potassium rhenium fluoride K<sub>2</sub>ReF<sub>6</sub> (space group Fm-3m, No. 225) / PBE / theoretical E<sub>g</sub> (direct): 1.85 eV
TlBrF2 (space group C2/m) / HSE06 / theoretical E<sub>g</sub> (direct): 2.55 eV
RbF (space group R3m) / HSE06 / theoretical E<sub>g</sub> (direct): 7.76 eV; vs measured: RbF (Fm-3m): band gap 10.3 eV
Ca<sub>4</sub>P<sub>2</sub>O (space group I4/mmm, No. 139) / HSE06 / theoretical E<sub>g</sub> (direct): 2.30 eV
CaB<sub>2</sub>S<sub>4</sub> (space group I-4, No. 82) / PBE0 / theoretical E<sub>g</sub> (direct): 5.40 eV / mass per unit volume: 2.54 g/cm^3
Li2MgSiSe4 (space group P-42c) / r2SCAN+rVV10 / theoretical E<sub>g</sub> (direct): 2.01 eV
strontium calcium silver phosphide SrCaAg<sub>2</sub>P<sub>2</sub> (space group Pnnm, No. 58) / HSE06 / theoretical E<sub>g</sub> (direct): 0.77 eV / mass per unit volume: 5.04 g/cm^3 / energy above the convex hull of competing phases: 24 meV per atom
sodium magnesium niobium oxide Na<sub>3</sub>MgNbO<sub>5</sub> (space group C2/c, No. 15) / HSE06 / theoretical E<sub>g</sub> (direct): 5.32 eV